Calculated properties

LDA run on HgZnS₂ (space group P3m1), -3.6% equibiaxial strain in (0001), other strain components zero finished: E(ε) − E(0) = 28.65 meV atom⁻¹, mean in-plane normal stress in the tension-positive convention = -6.340 GPa
GGA-PBEsol run on Sr₂CrWO₆ (space group Fm3̄m) finished: DOS near EF (about ±0.2 eV) = 0.146 states/eV per atom, spin polarization ratio near the Fermi energy = -100 %, maximum site-projected spin moment = 2.208 Bohr magnetons
SevenNet-l3i5 (machine-learned potential) run on NdNi₃C (space group Pm3̄m), at 1.5 GPa finished: cell volume per atom = 12.8 Å^3/atom
GGA-PBE run on Sn₃GeO₈ (space group Pmm2) finished: cell volume per atom = 11.9 Å^3/atom
PET-OMat-S (machine-learned potential) run on GdYP₂ (space group R3̄m) finished: minimum optical phonon frequency ω_min at the Γ point (imaginary modes negative) = 112.5 cm-1
LDA run on HfPt₂Se₆ (space group P3̄m1), ε_[11̄00] = +1%, uniaxial finished: DOS near EF (about ±0.2 eV) = 0.147 states/eV per atom
LDA run on SnSi5 (space group P3m1), +2.4% biaxial strain in the (0001) plane, other dimensions held (remark: without LO-TO splitting) finished: highest-frequency Γ mode without LO–TO splitting = 482 cm-1
GGA-PBEsol run on Ba₂SmCu₃O₇ (space group Pmmm) finished: maximum first-shell Ba–neighbour separation r_max = 2.965 angstrom
rev-vdW-DF2 run on W₂O₃S₃ (space group Cmm2), at 1 GPa (remark: doubtful) finished: DOS near EF (about ±0.2 eV) = 0.108 states/eV per atom
PBE+U run on MgMn₃Cr₄O₁₂ (space group Im3̄) finished: cell volume per atom = 10.3 Å^3/atom
SevenNet-0 (machine-learned potential) run on Zr₃Ge₃N₈ (space group R3) finished: modulus of rigidity (Hill average) = 32.82 GPa, Young's modulus E in the Hill approximation = 91.52 GPa, C11 = 167.7 GPa, C12 = 107.3 GPa, C13 = 139.5 GPa, C33 = 253.8 GPa
GGA-PBE run on V₂S₅ (space group Cmmm) finished: net magnetic moment μ = 0.12 μ_B/atom
r²SCAN run on In₆As₂PSb₃ (space group P31m) finished: cell volume per atom = 31.3 Å^3/atom
GGA-PBEsol run on CaCdCl₄, 2D form finished: IP = 8.00 eV
GGA-PBE run on Hf₅Nb₂N₇ (space group C2/m) finished: formation energy from the elements = -1.48 eV atom⁻¹
r²SCAN run on Ba₃ZrTi₂O₉ (space group Pmm2), ε_[001] = -2%, uniaxial (remark: doubtful) finished: hole conductivity effective mass (directional harmonic mean) = 1.315 m_e
PET-OMat-S (machine-learned potential) run on Cu2O (space group Pn-3m), -3% uniaxial strain along [111] finished: minimum optical phonon frequency ω_min at the Γ point (imaginary modes negative) = 35.56 cm-1
GGA-PBE run on TaNb₂N₃ (space group C2/m), at 2.5 GPa finished: DOS near EF (about ±0.4 eV) = 0.409 states/eV per atom
GGA-PBE run on post-perovskite CaIrO₃, biaxial ε∥ = -0.5%, (001) plane finished: cell volume per atom = 11.5 Å^3/atom [measured: unstrained CaIrO3 (Cmcm): volume 11.30 Å³/atom (100 K, diffraction)]
GW (G0W0 from PBE) run on GaAlN₂ (space group R3̄m) finished: calculated band gap = 3.38 eV
HSE run on Sr₃VMnO₈ (space group R3m), biaxial ε∥ = +3%, (0001) plane finished: calculated band gap = 3.42 eV
GFN1-xTB (tight binding) run on 6H-SiC, P63mc (form 2) before relaxation finished: ΔE (vs. P3m1 phase) = -495.8 meV atom⁻¹
GGA-PBE run on ZrSiC2 (space group P3m1), P3m1 order with 38% unlike pairs finished: hole conductivity effective mass (directional harmonic mean) = 0.484 m_e
r²SCAN run on PdTe₂ (space group P3̄m1), biaxial ε∥ = -2%, (0001) plane finished: cell volume per atom = 24.6 Å^3/atom [measured: unstrained PdTe2 (P-3m1): volume 23.90 Å³/atom (113 K, diffraction)]